compound & symmetry & system & measured & functional & remark & result \\
\hline
monoclinic RbTiSe$_{2}$ & #15 & - & - & DFT (PBEsol) & - & formation energy -1.16 eV/atom \\
V3CrN4 & R-3m & - & - & DFT (PBEsol) & - & V/N 8.5 Å^3/atom \\
rhombohedral Na$_{2}$Sb$_{2}$SeS$_{3}$ & #166 & - & - & DFT (r2SCAN) & doubtful: the cell's symmetry or starting geometry may have kept it from a lower structure & relative energy vs. Pm ordering 6.826 meV/atom \\
Pt4Mn3Fe & I4/mmm & on the lattice of Ni4Mn3Fe & - & DFT (r2SCAN) & doubtful: it relaxed to a cell whose proportions differ from the given one's by over 8% & c$_{13}$ 421.4 GPa; c$_{33}$ 467.1 GPa; c$_{44}$ 203.8 GPa; largest local magnetic moment (spin contribution) 3.885 μ_B; Poisson's ratio from the Hill-averaged bulk and shear moduli 0.400; v$_{L}$ (polycrystal) 5.580 km/s \\
orthorhombic Ca$_{2}$MgCo$_{2}$ & #71 & - & - & DFT (LDA) & doubtful: it includes the strain energy of another functional's geometry & formation energy 0.13 eV/atom \\
cubic Ir$_{2}$AlGa & #225 & - & - & DFT (r2SCAN) & - & formation energy -0.75 eV/atom \\
hexagonal U$_{3}$Os$_{2}$NiAl$_{3}$ & #189 & - & - & MACE-MPA-0 (machine-learned potential) & - & V/N 18.1 Å^3/atom \\
tetragonal Mn$_{4}$CoNi$_{15}$ & #123 & - & - & MACE-MPA-0 (machine-learned potential) & - & incompressibility 194 GPa \\
rock-salt GaTe & Fm-3m & +1% uniaxial strain along [110] & unstrained GaTe (C2/m): band gap = 1.8 eV (0 K) & LAK & - & computed bandgap 0.00 eV \\
tetragonal HfPt$_{2}$ & #139 & - & - & SevenNet-0 (machine-learned potential) & - & Hill shear modulus 25.43 GPa; E$_{Hill}$ 73.00 GPa; Poisson's ratio from the Hill-averaged bulk and shear moduli 0.435 \\
orthorhombic HfTi$_{2}$Pd$_{4}$Sb$_{4}$ & #40 & - & - & hybrid DFT (HSE06) & - & computed E$_{g}$^dir 0.980 eV \\
monoclinic Ca$_{3}$Y$_{3}$As$_{2}$PS$_{3}$ & #8 & - & - & r²SCAN+D3(BJ) & - & orientationally averaged effective hole mass (harmonic average) 0.423 m₀ \\
tetragonal PtPd$_{3}$Fe$_{4}$ & #139 & - & - & EAM (force field) & - & incompressibility 179 GPa \\
rhombohedral Sc$_{2}$InTe & #166 & - & - & PBEsol+SOC & - & electronic DOS in a window of about ±0.2 eV centered on the Fermi energy 0.499 states/eV per atom; Fermi-surface average of v$_{F}$ 4.188 10⁵ m/s \\
IrSbTe & Pmn21 & - & - & MACE-MPA-0 (machine-learned potential) & - & V/N 23.5 Å^3/atom \\
SnTiSe4 & P-42c & at 4.5 GPa & - & DFT (r2SCAN) & - & a-axis length 5.439 angstrom; cell parameter along the c axis 10.48 angstrom; ρ 5.168 g/cm^3; avg. NN distance r$_{NN}$ 2.403 angstrom; shortest Se–X distance (X in the first shell) 2.380 angstrom; maximum first-shell Se–neighbour separation r$_{max}$ 2.518 angstrom \\
cubic YTiF$_{6}$ & #225 & - & - & DFT (r2SCAN) & - & V/N 17.8 Å^3/atom \\
monoclinic In$_{5}$GaP$_{6}$ & #12 & - & - & GAM & - & electronic DOS in a window of about ±0.4 eV centered on the Fermi energy 0.282 states/eV per atom \\
rhombohedral Pd$_{3}$In$_{2}$Sn$_{3}$ & #166 & under an applied pressure of 20 GPa & - & DFT (LDA) & - & electronic DOS in a window of about ±0.2 eV centered on the Fermi energy 0.362 states/eV per atom \\
tetragonal Li$_{3}$NbO$_{4}$ & #139 & - & - & RPA@r²SCAN & doubtful: it includes the strain energy of another functional's geometry & formation energy -2.53 eV/atom \\
tetragonal AgZnNbO$_{4}$ & #82 & (001) in-plane biaxial strain of +0.75% & - & DFT (PBEsol) & - & V/N 16.1 Å^3/atom \\
rhombohedral Pb$_{2}$ScBiO$_{6}$ & #148 & ε_[0001] = -0.75%, uniaxial & - & DFT (PBEsol) & - & computed E$_{g}$^dir 1.358 eV \\
orthorhombic Hf$_{4}$CN$_{3}$ & #65 & at the lattice parameters of Ti$_{4}$CN$_{3}$ & - & hybrid DFT (HSE06) & - & electronic DOS in a window of about ±0.2 eV centered on the Fermi energy 0.186 states/eV per atom \\
trigonal NiCu & #156 & under an applied pressure of 2 GPa & - & rSCAN & - & magnetization M 0.28 μB per atom \\
rhombohedral Ge$_{7}$SSe$_{5}$Te & #160 & - & - & DFT (PBEsol) & doubtful: it relaxed to a cell whose proportions differ from the given one's by over 8% & effective mass of electrons 0.12 m₀ \\
tetragonal Sr$_{3}$Sc$_{2}$O$_{6}$ & #139 & - & - & WC & - & formation energy -3.36 eV/atom \\
θ-TaN & - & - & TaN (phase not stated): formation enthalpy = -58.2 kcal/mol (298 K) & DFT (r2SCAN) & - & formation energy -1.35 eV/atom \\
SrPt2SnGe & P4/nmm & - & - & r²SCAN+SOC & - & electronic DOS in a window of about ±0.2 eV centered on the Fermi energy 0.435 states/eV per atom \\
cubic ZrFe$_{2}$Sn & #225 & - & - & DFT (r2SCAN) & - & lowest zone-center optical phonon frequency (negative if imaginary) 206.1 cm⁻¹ \\
tetragonal Ru$_{2}$NiAl$_{3}$ & #123 & - & - & MACE-MPA-0 (machine-learned potential) & - & V/N 13.1 Å^3/atom \\
orthorhombic IrAl$_{2}$BiO$_{8}$ & #65 & - & - & DFT (r2SCAN) & - & V/N 10.6 Å^3/atom \\
chrysene (C$_{18}$H$_{12}$) & - & under an applied pressure of 1.5 GPa & C18H12 (C2/c) at ambient pressure: volume = 9.49 Å³/atom (125 K, diffraction) & HSE06+D3 & - & V/N 8.6 Å^3/atom \\